r2SCAN predicts that triclinic LiC5O4NH8 (P1) has an optical dielectric constant calculated with r2SCAN of 2.52.

HSE06 gives trigonal Mo2Mg4O9 (P-3c1) a calculated Eg of 1.44 eV.

r2SCAN+rVV10 predicts that pyrochlore Ta2Cd2O7 has a shear modulus of 95 GPa and a Young's modulus of elasticity of 241 GPa.

HSE06 predicts that orthorhombic Al10Ge2O19 (Cmc21) has a calculated smallest direct band-gap energy Eg,dir of 4.21 eV.

r2SCAN gives Ti6ON5 (C2/m) a mean atomic volume of 9.6 A^3/atom.

r2SCAN predicts that rhombohedral Ti3Fe7O15 (R-3) has a ρ_calc of 5.06 g/cm3, an energy above the convex hull of competing phases of 33 meV per atom and a cohesive energy of 5.77 eV atom⁻¹.

r2SCAN+U predicts that the orthorhombic CoBiO3(1 0 0) surface (Pnma) (on: cation) (remark: with the H2O split) has a H2O adsorption energy at a metal or metalloid cation site of -1.09 eV and an adsorption energy difference (H2O minus NH3) at a metal or metalloid cation site of -0.23 eV.

r2SCAN gives cubic W2Sc (Fd-3m) a ρ_calc of 12.42 g/cm3, an energy above the convex hull of competing phases of 86 meV per atom, a cohesive energy of 6.57 eV atom⁻¹ and a DOS(EF) of 1.03 per eV per atom.

r2SCAN gives SrLa8Ir5 (C2/m) a bulk elastic modulus of 40 GPa.

As measured, MoS2 (R3m) has a volume of 17.73 Å³/atom (diffraction). rev-vdW-DF2 predicts that hexagonal MoS2 (P-6m2) has a mean atomic volume of 18.0 A^3/atom.

HSE06 predicts that monoclinic VBa2O4 (P21/c) has a mean atomic volume of 17.4 A^3/atom.

r2SCAN gives orthorhombic Si2CN4 (Aea2) a heat of formation of -0.77 eV atom⁻¹.

r2SCANh predicts that triclinic CuBi3Ge6O18 (P1) has a heat of formation of -1.51 eV atom⁻¹.

r2SCAN predicts that triclinic MoAl7Y24O48 (P1) has a shear modulus of 69 GPa and a Young's modulus of elasticity of 179 GPa.

r2SCAN+rVV10 predicts that trigonal Nd2TeS2 (P-3m1) has a bulk elastic modulus of 63 GPa.

In the lab, IrAs2 (P21/c) shows an optical gap of 1.0 eV (300 K, direct, approximate). HSE06 predicts that iridarsenite (IrAs2) (P21/c) has a calculated smallest direct band-gap energy Eg,dir of 1.59 eV and a bandgap calculated with spin–orbit coupling (SOC) of 1.30 eV.

r2SCAN+rVV10 predicts that tetragonal MnYSi (P4/nmm) has a shear modulus of 67 GPa and a Young's modulus of elasticity of 160 GPa.

r2SCAN predicts that a neutral vacant O site in triclinic MnCuO3 (P-1) has a vacancy-induced change in total magnetic moment of 2 μ_B.

r2SCAN predicts that interstitial Ga in hexagonal AlNi6Ta (P63/mmc) has a volume change on inserting one Ga atom of 22.2 Å³ and a ΔM_tot of the cell on adding one Ga atom of 0.00 μ_B.

r2SCAN predicts that tetragonal Sc3Ba4O10 (I4/mmm) has a mean atomic volume of 15.4 A^3/atom.

Experimentally, FeVO4 (P-1) has a formation enthalpy of -277.72 kcal/mol (298 K). HSE06 predicts that wolframite-type FeVO4 (P2/c) has a heat of formation of -2.05 eV atom⁻¹.

RPBE predicts that the orthorhombic Hf5Ge2Sb2(1 0 0) surface (Cmce) has a RPBE adsorption energy of H of -0.696 eV.

r2SCAN gives orthorhombic Au3Hf (Pmmn) a heat of formation of -0.52 eV atom⁻¹.

r2SCAN+U gives KGe2V3O9 (P63/mmc) a heat of formation of -2.28 eV atom⁻¹.

r2SCAN+rVV10 gives the orthorhombic Pt3Ta(1 0 0) surface (Pmmn) a surface energy γ of 2.40 J/m².

r2SCAN+rVV10 predicts that orthorhombic Rb2Se2S (Cmc21) has a bulk elastic modulus of 17 GPa.

r2SCAN+rVV10 gives orthorhombic Sc3AsS2 (Immm) a ρ_calc of 4.10 g/cm3, an energy above the convex hull of competing phases of 6 meV per atom, a cohesive energy of 5.63 eV atom⁻¹ and a DOS(EF) of 0.45 per eV per atom.

r2SCAN gives cubic Co4MgTb (F-43m) a ρ_calc of 8.06 g/cm3, an energy above the convex hull of competing phases of 22 meV per atom and a DOS(EF) of 1.06 per eV per atom.

r2SCAN gives orthorhombic CuCoZr (Imma) a net magnetic moment μ of 0.00 μ_B/atom.

In experiments on ZnO (P63mc), the band gap is 3.2 eV (300 K). r2SCAN gives rock salt ZnO (Fm-3m) a calculated Eg of 1.57 eV.

r2SCAN+rVV10 gives the hexagonal BiSc2Te(10-10) surface (P63/mmc) a surface energy γ of 0.84 J/m².

r2SCAN gives the tetragonal SnTiO3(1 1 0) surface (I4/m) a surface energy γ of 0.21 J/m².